Computed values

| crystal | symmetry | system | functional | remark | result | measured |
|---|---|---|---|---|---|---|
| TaNiGeSi | Pm | - | PBEsol | - | formation energy per atom -0.3 eV per atom | - |
| ordered Hf0.5Ti0.5O2 | No. 31 | - | PBEsol | - | formation energy per atom -3.3 eV per atom | HfTiO4 (orthorhombic alpha-PbO2 type, disordered, Pbcn): formation enthalpy -2034 kJ/mol, or -3.513 eV/atom (powder, 298 K, oxide-melt solution calorimetry with tabulated oxide enthalpies) |
| NbRuCo2 | Pmm2 | +0.5% uniaxial strain along [100] | PET-OMat-S (machine-learned potential) | - | volume per atom 13 Å^3/atom | - |
| NbSe2 | - | sheet, -2.4% biaxial strain in its plane | PBE | - | DOS within ~0.2 eV of EF 0.869 states/eV per atom; strain energy per atom 15.56 meV/atom; avg. in-plane σ2D (tension > 0) -3.130 N/m | - |
| In2Al2P3Sb | No. 38 | - | RPBE | doubtful: it includes the strain energy of another functional's geometry | formation energy per atom -0.3 eV per atom | - |
| PtNi3Si4 | Pm | +3.38% shear strain between [100] and [010] | rVV10 | - | DOS within ~0.2 eV of EF 0.326 states/eV per atom; strain energy per atom 4.505 meV/atom; τ 3.208 GPa | - |
| zirconium niobium nitride Zr2NbN3 | No. 65 | - | TPSS | - | DOS within ~0.4 eV of EF 0.410 states/eV per atom | - |
| ordered In0.5Ga0.5Se | No. 160 | - | SevenNet-l3i5+D3(BJ) (machine-learned potential) | - | volume per atom 27 Å^3/atom | - |
| W2Mo2SeTe7 | Pm | +6.75% shear strain between [010] and [001] | r2SCAN+rVV10 | - | DOS within ~0.4 eV of EF 0.252 states/eV per atom; strain energy per atom 6.695 meV/atom; τ 1.022 GPa | - |
| titanium germanide TiGe | No. 216 | with the lattice vectors of SnGe | PET-OMAD-S (machine-learned potential) | without LO-TO splitting | ω_max(Γ) 182 cm^-1 | - |
| GeSb2STe3 | - | sheet, +1.5% uniaxial strain in its plane, at right angles to a shortest lattice vector | PBE | doubtful | IP 5.0 eV | - |
| InAuNiSn | P3m1 | - | PBE | - | DOS within ~0.2 eV of EF 0.500 states/eV per atom; average band velocity magnitude at EF 7.643 10⁵ m/s | - |
| In2Ge2O7 | Fd-3m | at 6 GPa | HSE06@PBE | - | calculated band gap 3.3 eV | In2Ge2O7 (C2/m) at ambient pressure: band gap 4.43 eV |
| PbAs2S4 | No. 62 | under uniaxial strain of -0.75% in the [001] direction | PBE | - | maximum distance from As to its first-shell neighbors 2.758 angstrom; ⟨ε⊥⟩ 0.185 % | - |
| CuIn2 | Amm2 | at 1 GPa | PBE | - | calculated band gap 0.0 eV | - |
| SbVSe4 | - | sheet, -0.8% uniaxial strain in its plane, at right angles to a shortest lattice vector | LDA | - | vacuum work function 5.3 eV | - |